Within PET-OMat-S (machine-learned potential), tetragonal W4Re3 (I4mm) is found to have a heat of formation of 0.10 eV/atom.

a trigonal ordered InP0.5As0.5(11-20) slab (P3m1) (film 8.6 angstroms in thickness) was studied in PBE, where its γ_surf equals 0.42 J m-2.

Within PBEsol, orthorhombic ordered Ga0.5Al0.5As0.5P0.5 (I212121) is found to have a maximum phonon frequency at Γ (simulation cell) of 428.6 1/cm and an energy of mixing ΔE_mix (reference states: GaAlP2 and GaAlAs2, both in space group P-4m2) of 3.269 meV per atom.

Within LAK, a cubic argentous oxide(111) slab (Pn-3m) (film 5.6 angstroms in thickness) is found to have a valence band maximum below the vacuum level of 5.54 eV.

monoclinic CuP2 (copper diphosphide) (P21/c) was studied in PBEsol, where its calculated largest energy gap near the Fermi level equals 0.725 eV and its calculated HOMO-LUMO gap equals 0.725 eV. When it is measured, the band gap is 1.51 eV (optical absorption edge at room temperature).

Within r2SCAN, an O(N) center (next to 6 Zr) in triclinic Hf3Zr4N7 (P-1) (1/14 substitution) is found to have a near-Fermi-level density of states (DOS, window half-width ≈ 0.4 eV) of 0.306 states/eV per atom.

Within PBEsol, beta1-NiZn is found to have a near-Fermi-level density of states (DOS, window half-width ≈ 0.2 eV) of 0.316 states/eV per atom.

Within rev-vdW-DF2, a N(i)[0] center in hexagonal WTaN2 (P-6m2) (periodic cell with 36 atoms) is found to have a near-Fermi-level density of states (DOS, window half-width ≈ 0.4 eV) of 0.349 states/eV per atom.

an orthorhombic ordered W0.5Mo0.5Ge0.5Si1.5(010) slab (Amm2) (film 9.2 angstroms in thickness) was studied in PBEsol (remark: doubtful: it includes the strain energy of another functional's geometry), where its γ_surf equals 2.34 J m-2.

Within PET-OMat-S (machine-learned potential), a neutral Ag vacancy (site 3 of 6) in Ag10SbPS8 (Cm) (40-atom cell, from the pure elements) is found to have a formation enthalpy of 0.07 eV.

Within r2SCAN+rVV10, a sheet of rhombohedral TiSSe (R3m) (2L) (remark: doubtful) is found to have a valence band maximum below the vacuum level of 6.51 eV.

An Al(As)[0] center (next to 4 Al) in orthorhombic ordered Ga0.25Al0.75As (Amm2) (periodic cell with 32 atoms) was studied in PBEsol, where its average outward displacement of the defect's nearest neighbors equals 0.095 Å and its greatest distance moved by any host atom equals 0.114 Å.

Within rev-vdW-DF2, a sheet of monoclinic MnNi2Cl6 (C2/m) (1 monolayer) is found to have an average nearest-neighbor distance ⟨d_NN⟩ of 2.404 Å, a distance between the outermost atomic planes of 2.802 Å, a lattice constant a of 3.505 Å and a b-axis lattice constant of 18.21 Å.

Within r2SCAN, a rhombohedral Pb4SnTe5(11-20) slab (R-3m) (film 9.1 angstroms in thickness) is found to have an average nearest-neighbor distance ⟨d_NN⟩ of 3.038 Å, a film thickness (nucleus to nucleus) of 7.186 Å and a shortest interatomic distance d_min of 2.962 Å.

Within PBEsol, a tetragonal IrCu(110) slab (P4/mmm) (film 11.3 angstroms in thickness) is found to have an average nearest-neighbor distance ⟨d_NN⟩ of 2.588 Å, a film thickness (nucleus to nucleus) of 9.368 Å and a shortest interatomic distance d_min of 2.563 Å.

Within revPBE+D3(BJ), rhombohedral SnZnSe2 (R3m) is found to have a reciprocal of the direction-averaged inverse hole effective mass of 0.359 m_0.

Within PBEsol, a tetragonal LiMnAs(100) slab (P4/nmm) (film 5.7 angstroms in thickness) (remark: not the ground state; doubtful) is found to have a near-Fermi-level density of states (DOS, window half-width ≈ 0.2 eV) of 0.420 states/eV per atom and a spin polarization near E_F of 13.26 %.

The (11-20) surface of Y2ClF (R3m) (7.4 Å film) was studied in PBE, where its valence band maximum below the vacuum level equals 2.91 eV.

Within PBEsol, monoclinic ordered Al0.25In0.75P0.5Sb0.5 (Cm) (remark: doubtful: it includes the strain energy of another functional's geometry) is found to have a heat of formation of -0.16 eV/atom.

Within SevenNet-0 (machine-learned potential), a Zn(Li) center in orthorhombic LiC6 (Cmmm) (1/4 substitution) is found to have a substitution energy of 2.45 eV.

a cotunnite-type calcium fluoride(010) slab (film 3.6 angstroms in thickness) was studied in PBE, where its γ_surf equals 0.22 J m-2. Measurements on CaF2 (Fm-3m) find a surface energy of 0.45 J/m² (experimental).

A Ca(i)[0] center in tetragonal LiCaSb (P4/nmm) (biaxial ε_∥ = +1%, (001) plane in the ordered lattice's basis, cell size 24 atoms) was studied in PBEsol (remark: doubtful: the moment doesn't fit the electron count, so bands are partly filled on this k-mesh), where its total spin moment per cell equals 1.333 Bohr magnetons and its maximum local spin moment equals 0.078 Bohr magnetons.

A V(Ru)[0] center in orthorhombic LaAlRu (Imma) (biaxial ε_∥ = +2.25%, (001) plane in the ordered lattice's basis, cell size 24 atoms, μ_i at pure-element values) was studied in MS2 (remark: doubtful: it includes the strain energy of another functional's geometry), where its formation enthalpy equals 0.95 eV.

Within PBE, the (010) surface of PtGe2 (Pnnm) (12.6 Å film) is found to have a near-Fermi-level density of states (DOS, window half-width ≈ 0.2 eV) of 0.445 states/eV per atom.

monoclinic CdMnCl4 (C2/m) was studied in LDA, where its maximum local spin moment equals 4.299 Bohr magnetons, its isotropic shear modulus μ (Hill approximation) equals 13.19 GPa, its isotropic Young's modulus in the Voigt–Reuss–Hill (VRH) scheme equals 34.19 GPa and its Hill-averaged Poisson ratio equals 0.296.

Within LDA, a sheet of monoclinic ScSb3SeTe5 (Cm) (2L) (remark: doubtful) is found to have an electron affinity (EA) of 4.12 eV.

tetragonal SnPbSe2 (P4/mmm) was studied in r2SCAN, where its volume per atom equals 28.4 Å3/atom.

A (001) film of SiO2 (silicon dioxide) (~9 Å thick, outermost O replaced by Se) was studied in HSEsol, where its electron affinity (EA) equals 3.75 eV.

Within PBEsol, Ge substituting for As (next to 4 Al) in GaAl2PAs2 (P3m1) (1 in 8) is found to have a substitution energy of 1.72 eV.

Within PBEsol, monoclinic Ta5NbAs2P4 (Cm) is found to have an energy of mixing ΔE_mix (reference states: Nb3AsP2 and Ta3AsP2, both in space group Cm) of 1.631 meV per atom.

monoclinic CsRbTeSe4 (Cm) was studied in SevenNet-0 (machine-learned potential) (remark: doubtful: it relaxed to a cell whose proportions differ from the given one's by over 8%), where its isotropic shear modulus μ (Hill approximation) equals 3.89 GPa, its isotropic Young's modulus in the Voigt–Reuss–Hill (VRH) scheme equals 10.32 GPa, its maximum phonon frequency at Γ (simulation cell) equals 217.3 1/cm, its Hill-averaged Poisson ratio equals 0.325, its longitudinal wave speed c_L in a polycrystal equals 1.886 km s⁻¹ and its isotropic aggregate V_S equals 0.960 km s⁻¹.

a C49 titanium disilicide(001) slab (Cmcm) (film 8.9 angstroms in thickness) was studied in LDA, where its near-Fermi-level density of states (DOS, window half-width ≈ 0.2 eV) equals 0.363 states/eV per atom.